Crystal, Space group, System, experimental value, Functional, Remark, Result
Pb3HgSeTe3, Amm2, "(010) surface, 12.1 Å film", -, DFT-PBEsol, -, ionization energy 4.77 eV
(100) tetragonal Ti2Mo2CN surface, I-4m2, 8.4 Å film, -, DFT-PBEsol, -, work function 3.97 eV
monoclinic scandium indium nitride Sc2InN3, C2/m, "neutral indium vacancy, 36-atom cell", -, DFT-PBEsol, -, mean outward shift of the defect site's first shell of neighbours 0.099 Å; largest shift of a host atom 0.126 Å
trigonal intermetallic Cu2Al3, P-3m1, -, -, DFT (r2SCAN), -, density of states within about 0.4 eV of the Fermi level 0.229 states/eV per atom
trigonal indium gallium phosphide In2GaP3, P3m1, "cadmium at the indium position (site 2 of 2), 1 in 8", -, DFT-PBE, doubtful, net spin moment of the cell 0.000 μB; largest spin moment on one atom 0.000 μB
SiCO4, Cc, "(010) surface, 3.9 Å film", -, PBE0@PBE, -, calculated band gap 8.71 eV
(010) orthorhombic Pt2GeSi surface, Pmc2_1, 6.0 Å film, -, DFT-PBEsol, -, density of states within about 0.2 eV of the Fermi level 0.551 states/eV per atom
tetragonal GeSi7, P-4m2, "neutral interstitial oxygen, under -3% of biaxial strain in the (001) plane, 32-atom cell, Si-rich", -, DFT-PBE, doubtful, defect formation energy -2.33 eV
monoclinic gallium aluminum phosphide GaAl5P6, Pm, "neutral phosphorus interstitial, 24-atom cell, from the pure elements", -, DFT-PBEsol, -, defect formation energy 3.34 eV
orthorhombic intermetallic AgCu5Sn2, Pmm2, "neutral tin vacancy (site 2 of 2), 32-atom cell, from the pure elements", -, DFT (r2SCAN), -, defect formation energy 1.54 eV
orthorhombic rubidium barium iodide RbBaI3, Pnma, -, -, PET-MAD-S 1.6 (machine-learned potential), -, elastic Debye temperature 109.9 K
FeB-type YPt, Pnma, -, "formation enthalpy = -208 kJ/mol, or -1.078 eV/atom (powder, direct synthesis calorimetry at 1473 K)", DFT-PBEsol, -, energy of formation -1.22 eV/atom